Formula; Symmetry; System; Functional; Result; measured
Mg2SnCdSe4; P4/mmm, No. 123; -; MACE-MPA-0 (machine-learned potential); C44 21.62 GPa; -
BiSb3S2Te4; Cm; +1.6% uniaxial strain along [100]; PBE0; calculated band gap 0.88 eV; -
Y3Sc2InN6; Cm; -; DFT (LDA); hole effective mass (harmonic mean over directions) 0.555 m_e; -
Cu2GaScO4; P-3m1, No. 164; -; MACE-MPA-0 (machine-learned potential); formation enthalpy -1.97 eV atom⁻¹; -
h-boron nitride; P63/mmc, No. 194; uniaxial [1-100] strain of -1%; GW (G0W0@PBE); calculated minimum direct band gap 5.153 eV; BN (hexagonal (h-BN), P63/mmc): smallest direct gap = 6.4 eV (film, 300 K, photocurrent spectroscopy)
rhombohedral GaLaO3; R-3c, No. 167; -; DFT-PBE; "lattice constant a 5.595 Å; unit cell dimension c 13.46 Å; theoretical density 7.006 g/cc; average nearest-neighbor distance 2.086 Å; minimum first-shell distance around La 2.412 Å; d_max from La to its first coordination shell 2.412 Å"; "a = 5.543, c = 13.437 Å (trigonal); GaLaO3 (perovskite, Pnma): density = 7.208 g/cm³ (from unit-cell volume)"
titanium disulfide; -; free-standing 2D crystal; DFT-PBE; "average nearest-neighbor distance 2.431 Å; thickness d from the bottommost to the topmost atom 2.847 Å; lattice constant a 3.412 Å; mean bond length between the Ti site and its 6 nearest neighbours 2.431 Å"; -
Sb2RuFeO6; R3, No. 146; -; DFT-PBEsol; net spin moment 0.38 Bohr magnetons per atom; -